Q: What does hybrid DFT (HSE06) give for monoclinic rubidium gold bromide (RbAuBr3) (#12)?
A: The calculated direct gap Eg,dir is 1.341 eV.

Q: What does MACE-MPA-0 (machine-learned potential) give for tetragonal GeZr4O10 (#139) (remark: without LO-TO splitting)?
A: The highest optical phonon frequency at Γ is 650 cm^-1.

Task: estimate the WC result for orthorhombic aluminum tantalate (#65).
Answer: calculated bandgap 1.85 eV

Task: estimate the DFT (PBE) result for monoclinic tungsten titanium oxide (WTiO4) (#12) (-1% biaxial strain in the (001) plane).
Answer: average volume per atom 11.7 Å³/atom

Q: What does PET-OMAD-S (machine-learned potential) give for defect chalcopyrite HgGa2Se4 (I-4)?
A: The ΔEf is -0.49 eV/atom.

Task: estimate the PBE+D3(BJ) result for hexagonal VSeS (#187).
Answer: D(E) averaged from about 0.4 eV below to about 0.4 eV above EF 0.496 states/eV per atom, spin polarisation in the vicinity of the Fermi level -13.83 % and maximum spin magnetic moment on a single atom 0.690 μB

In experiments on Mn2CoGe (F-43m), a = 5.8 Å (polycrystal, powder XRD).
Q: What does DFT (PBEsol) give for inverse Heusler Mn2CoGe (remark: doubtful)?
A: The unit-cell edge length a is 5.648 Å, the crystal density is 8.900 g cm⁻³, the mean nearest-neighbour distance is 2.446 Å, the distance from cobalt to the closest atom in its first coordination shell is 2.446 Å and the largest Co–ligand distance in the first coordination shell is 2.446 Å.

Q: What does DFT (PBE) give for Ba3TaTi2O9 (P4/mmm) (-3% uniaxial strain along [110])?
A: The unit-cell edge length a is 4.021 Å, the c lattice constant is 12.41 Å, the crystal density is 6.895 g cm⁻³, the mean nearest-neighbour distance is 2.161 Å, the distance from titanium to the closest atom in its first coordination shell is 1.983 Å and the largest Ti–ligand distance in the first coordination shell is 2.211 Å.